Ag$_{2}$Pt in #10 by GGA-PBEsol => formation energy -0.01 eV atom⁻¹
Al$_{4}$Rh$_{3}$Pt in #229 by GGA-PBEsol => formation energy -1.04 eV atom⁻¹
A-type terbium sesquioxide by r²SCAN => formation energy -3.80 eV atom⁻¹ [observed: Tb2O3 (cubic, Ia-3): formation enthalpy -1865.2 kJ/mol (298 K)]
AlZn$_{2}$Pd$_{6}$La$_{3}$ in #164 by PET-OMAD-S (machine-learned potential) => formation energy -0.68 eV atom⁻¹
Mn$_{2}$YSi in #160 by r²SCAN (remark: doubtful: it includes the strain energy of another functional's geometry) => formation energy -0.18 eV atom⁻¹
Ag2ClBr in Fmm2 by LAK (remark: doubtful: it includes the strain energy of another functional's geometry) => formation energy -0.71 eV atom⁻¹
MgBa$_{2}$H$_{6}$ in #164 by PET-OMAD-S+D3(BJ) (machine-learned potential) => formation energy -0.56 eV atom⁻¹
MoTa$_{3}$ in #129 by GGA-PBEsol => formation energy -0.10 eV atom⁻¹
Sr$_{4}$Mg$_{4}$GaSiSn$_{2}$ in #6 by optB86b-vdW (remark: doubtful: it includes the strain energy of another functional's geometry) => formation energy -0.50 eV atom⁻¹
B$_{4}$AsP$_{3}$ in #215 by GGA-PBEsol => formation energy -0.33 eV atom⁻¹
aluminium vanadate in #216 by GGA-PBEsol => formation energy -2.65 eV atom⁻¹
InAl$_{2}$Cu$_{3}$Se$_{6}$ in #5 by HSE06+D3(BJ) => formation energy -0.57 eV atom⁻¹
KNbO3 in R-3 by MACE-MPA-0 (machine-learned potential) => formation energy -2.60 eV atom⁻¹ [observed: KNbO3 (orthorhombic perovskite, Amm2): formation enthalpy -1336 kJ/mol (powder, 298 K, oxide melt solution calorimetry with thermochemical cycle)]
Ga$_{3}$SiCP$_{3}$ in #6 by r²SCAN => formation energy -0.20 eV atom⁻¹
Sn$_{2}$BeMgP$_{4}$ in #82 by mBEEF => formation energy -0.30 eV atom⁻¹
AcLaTl2Se4 in P2/m by SevenNet-l3i5 (machine-learned potential) => formation energy -1.45 eV atom⁻¹
Cu$_{3}$Na$_{2}$FrP$_{2}$ in #166 by PET-MAD-S 1.6 (machine-learned potential) => formation energy -0.39 eV atom⁻¹
Cd$_{3}$Ag$_{2}$Au$_{4}$ in #12 by PET-OMAD-S (machine-learned potential) => formation energy -0.14 eV atom⁻¹
In10N2As3PSb4 in Pm by r²SCAN (remark: doubtful: it includes the strain energy of another functional's geometry) => formation energy -0.07 eV atom⁻¹
HgZn$_{5}$Te$_{6}$ in #157 by HSE (remark: doubtful: it includes the strain energy of another functional's geometry) => formation energy -0.55 eV atom⁻¹
AlSc$_{3}$Cu$_{4}$Sr$_{4}$N$_{4}$ in #107 by SevenNet-0 (machine-learned potential) => formation energy -0.52 eV atom⁻¹
Al$_{3}$PtCo$_{2}$Zr$_{3}$ in #189 by r2SCAN-L (remark: doubtful: it includes the strain energy of another functional's geometry) => formation energy -0.70 eV atom⁻¹
W$_{2}$TaS$_{4}$Se$_{2}$ in #8, ultrathin sheet, 1 monolayer by r²SCAN (remark: doubtful: it includes the strain energy of another functional's geometry) => formation energy -0.90 eV atom⁻¹
hexagonal Rh2 Ru1 Sn3 U3 in #174 by PET-OMat-S (machine-learned potential) => formation energy -0.40 eV atom⁻¹